Simulation summary

| Formula | Space group | System | Method | Remark | Result | measured |
|---|---|---|---|---|---|---|
| SnBaS3 | P63/mmc | - | PET-OMat-S (machine-learned potential) | - | V/N 26.8 Å3/atom | - |
| InCd3 | Immm | under uniaxial strain of +1.6% in the [100] direction | DFT-r2SCAN | doubtful | Fermi velocity averaged over the Fermi surface 12.84 10⁵ m/s | - |
| WRuO5 | Amm2 | under biaxial strain of +1.5% in the (010) plane | DFT-r2SCAN | - | DOS near E_F (about ±0.2 eV) 0.275 states/eV per atom; elastic strain energy 9.161 meV per atom; average in-plane stress (σ_xx + σ_yy)/2 (tensile > 0) 7.679 GPa | - |
| Ag2Y | I4/mmm | - | DFT-PBE | - | heat of formation -0.34 eV/atom | formation enthalpy = -79.8 kJ/mol (high-temperature direct synthesis calorimetry) |
| NbTa2N3 | P-62m | under biaxial strain of -1.5% in the (0001) plane | DFT-PBE | - | unit cell dimension a 5.037 angstrom; lattice constant c 5.815 angstrom; ρ 12.91 g/cm³; mean nearest-neighbour distance 2.217 angstrom; min. Ta–1NN distance 2.214 angstrom; longest Ta–X distance (X = first-shell neighbor) 2.223 angstrom | - |
| Al5Sb4As | I-4 | - | DFT-PBE | - | V/N 28.8 Å3/atom | - |
| PdPtFe2 | P4/mmm | alternating spin-up and spin-down (100) planes | PW91 | - | DOS near E_F (about ±0.4 eV) 1.419 states/eV per atom; largest local spin magnetic moment μ_spin 2.730 μ_B | - |
| SnGeS2 | R3m | - | HSE06@PBE | doubtful | calculated band-gap energy 0.46 eV | - |